| Formula | Space group | Case | Method | V/N [A^3/atom] | experiment |
|---|---|---|---|---|---|
| rock-salt calcium selenide | Fm-3m, no. 225 | under an applied pressure of 0.5 GPa | SevenNet-0 (machine-learned potential) | 26 | - |
| Ni2FeMn | Pmmm, no. 47 | -1% biaxial strain parallel to (001) | MEAM (force field) | 11 | - |
| FeB-type zirconium monosilicide | - | - | RPBE | 18 | volume = 17.41 Å³/atom (diffraction) |
| α-LiAlO2 | R-3m | - | WC | 8 | LiAlO2 (P41212): volume = 10.52 Å³/atom (diffraction) |